Simulation summary

Sr₂Zr₇O₁₆ (P-1) was studied in r2SCAN, where its mean atomic volume equals 13 Å^3/atom. Within r2SCAN+rVV10, Sc2O (Pn-3m) is found to have a mean atomic volume of 18 Å^3/atom. LiYB4 (Cmmm) was studied in r2SCAN, where its mean atomic volume equals 10 Å^3/atom. LiCu₂TaS₄ (P-42m) was studied in HSE06, where its mean atomic volume equals 24 Å^3/atom. NaAg₃Sc₄S₈ (R-3m) was studied in r2SCAN, where its mean atomic volume equals 19 Å^3/atom. Within r2SCAN+rVV10, ZnHfO₃ (R-3c) is found to have a mean atomic volume of 12 Å^3/atom. Within r2SCAN+rVV10, HfAs2Se2 (R-3m) is found to have a mean atomic volume of 26 Å^3/atom. Ca₄CrRhV₂O₁₂ (P-1) was studied in r2SCAN+U, where its mean atomic volume equals 11 Å^3/atom. Within r2SCAN, Zr₂Ru₄SnGe (R-3m) is found to have a mean atomic volume of 16 Å^3/atom. Ta₃Ge (I-4) was studied in r2SCAN, where its mean atomic volume equals 17 Å^3/atom. Within r2SCAN, Ta₂WSi₆ (C222) is found to have a mean atomic volume of 14 Å^3/atom. Within HSE06+D3, TeO2 (Pbca) is found to have a mean atomic volume of 14 Å^3/atom. Experimentally, it has a volume of 15.36 Å³/atom (diffraction). La₃In₅O₁₂ (Ia-3d) was studied in HSE06, where its mean atomic volume equals 15 Å^3/atom. olivine-type lithium lutetium silicate was studied in r2SCANh, where its mean atomic volume equals 12 Å^3/atom. Within revTPSS, NiCu3Zn2 (P4/mmm) is found to have a mean atomic volume of 12 Å^3/atom. MnCoNi₆ (Fm-3m) was studied in r2SCAN, where its mean atomic volume equals 11 Å^3/atom. K₂BaHgSb₂ (Pmc2₁) was studied in PBE0, where its mean atomic volume equals 37 Å^3/atom. Mg₁₁Zn(NO₃)₂(OH)₁₄F₈ (P1) was studied in r2SCAN+rVV10, where its mean atomic volume equals 9 Å^3/atom. Within r2SCAN+U, vanadyl sulfate (VO(SO₄)) (P4) is found to have a mean atomic volume of 11 Å^3/atom. Experimentally, VO(SO4) (Pnma) has a volume of 11.70 Å³/atom (292 K, diffraction). Within HSE06, calcium oxide (CaO) (P6₃/mmc) is found to have a mean atomic volume of 14 Å^3/atom. As measured, CaO (Fm-3m) has a volume of 13.91 Å³/atom (diffraction). Ge₂Nb₄O₁₁S (Pc) was studied in r2SCANh, where its mean atomic volume equals 13 Å^3/atom. Within r2SCAN, magnesium orthovanadate (Mg₃V₂O₈) (R-3m) is found to have a mean atomic volume of 11 Å^3/atom. Cu₃S₄ (Fd-3m) was studied in r2SCAN, where its mean atomic volume equals 16 Å^3/atom. Within r2SCAN, Ca₄MgS₅ (Immm) is found to have a mean atomic volume of 22 Å^3/atom.